First-principles data

According to GGA-PBEsol, BiCrO3 (bismuth chromium oxide) (space group R3c) (remark: without LO-TO splitting) has a highest zone-center phonon of 666 cm-1.
According to PET-MAD-S 1.6 (machine-learned potential), AlSb (aluminum antimonide) (space group F-43m) (-1% uniaxial strain along [110]) (remark: without LO-TO splitting) has a highest zone-center phonon of 307 cm-1. Measurements on unstrained AlSb (F-43m) find a highest zone-centre phonon of 319 cm⁻¹ (infrared reststrahlen reflectivity).
According to r²SCAN, Pb4CdS3Se2 (space group I4mm) (remark: without LO-TO splitting) has a highest zone-center phonon of 221 cm-1.
According to GGA-PBEsol, CdHg2Zn2Se5 (cadmium mercury zinc selenide) (space group R3m) (on the lattice of CdHg2Zn2S5) (remark: without LO-TO splitting) has a highest zone-center phonon of 270 cm-1.
According to HSE06, NbWGeC3 (space group P3m1) (remark: without LO-TO splitting) has a highest zone-center phonon of 699 cm-1.
According to r²SCAN, InAl3As2Sb2 (space group R3m) (+3% biaxial strain in the (0001) plane) (remark: without LO-TO splitting) has a highest zone-center phonon of 357 cm-1.
According to r²SCAN, Au2InAlS2Se2 (space group C2) (-3% biaxial strain in the (010) plane, other dimensions held) (remark: without LO-TO splitting) has a highest zone-center phonon of 481 cm-1.
At the PBE0-1/3+SOC level, BiTeF (space group P6_3mc) (+2% biaxial strain in the (0001) plane) (remark: without LO-TO splitting) shows a highest zone-center phonon of 208 cm-1.
At the r2SCAN+D3(BJ) level, Li2HfCl6 (lithium hafnium chloride) (space group R-3) (-1% uniaxial strain along [11-20]) (remark: without LO-TO splitting) shows a highest zone-center phonon of 335 cm-1.
According to GGA-PBEsol, PtPd6Ag (space group Fm-3m) (remark: without LO-TO splitting) has a highest zone-center phonon of 235 cm-1.
According to PET-OMAD-S (machine-learned potential), Au3Ag3Al2 (space group P-62m) (remark: without LO-TO splitting) has a highest zone-center phonon of 281 cm-1.
According to MACE-MPA-0 (machine-learned potential), Ag2TlBSe4 (space group I-4) (remark: without LO-TO splitting) has a highest zone-center phonon of 481 cm-1.
According to r²SCAN, ZnPbP2 (zinc lead phosphide) (space group I-42d) (+2% biaxial strain in the (001) plane) (remark: without LO-TO splitting) has a highest zone-center phonon of 322 cm-1.
At the r2SCAN+D3(BJ) level, Ba2InO3Cl (space group P4/nmm) (remark: without LO-TO splitting) shows a highest zone-center phonon of 581 cm-1.
According to GGA-PBEsol, Na3Ag3Sb2 (sodium silver antimonide) (space group R-3m) (+1% uniaxial strain along [0001]) (remark: without LO-TO splitting) has a highest zone-center phonon of 223 cm-1.
At the vdW-DF2 level, Ca2AsCl (space group P4/mmm) (remark: without LO-TO splitting) shows a highest zone-center phonon of 210 cm-1.
At the r²SCAN level, Au4SnSiBi4 (space group Pm) (remark: without LO-TO splitting) shows a highest zone-center phonon of 310 cm-1.
According to r²SCAN, ScTe (scandium telluride) (space group P6_3/mmc) (-0.8% biaxial strain in the (0001) plane) (remark: without LO-TO splitting) has a highest zone-center phonon of 221 cm-1.
At the r²SCAN level, BeS (beryllium sulfide) (space group P4_2/mnm) (+3% biaxial strain in the (001) plane) (remark: without LO-TO splitting) shows a highest zone-center phonon of 602 cm-1.
According to SevenNet-l3i5 (machine-learned potential), CoPtF6 (cobalt platinum fluoride) (space group R-3) (-1.6% biaxial strain in the (10-10) plane) (remark: without LO-TO splitting) has a highest zone-center phonon of 566 cm-1.
According to PET-MAD-S 1.6 (machine-learned potential), Mg2Pd3Sb (magnesium palladium antimonide) (space group P-3m1) (remark: without LO-TO splitting) has a highest zone-center phonon of 251 cm-1.
At the GGA-PBEsol level, Ba2N2Br (space group C2/c) (-2.4% uniaxial strain along [100]) (remark: without LO-TO splitting) shows a highest zone-center phonon of 1314 cm-1.
According to MACE-MPA-0 (machine-learned potential), Al4As3Bi (space group P-43m) (remark: without LO-TO splitting) has a highest zone-center phonon of 331 cm-1.
At the r²SCAN level, Pt2Ni2CuRu3 intermetallic (space group Fmmm) (+1% biaxial strain in the (001) plane) (remark: without LO-TO splitting) shows a highest zone-center phonon of 258 cm-1.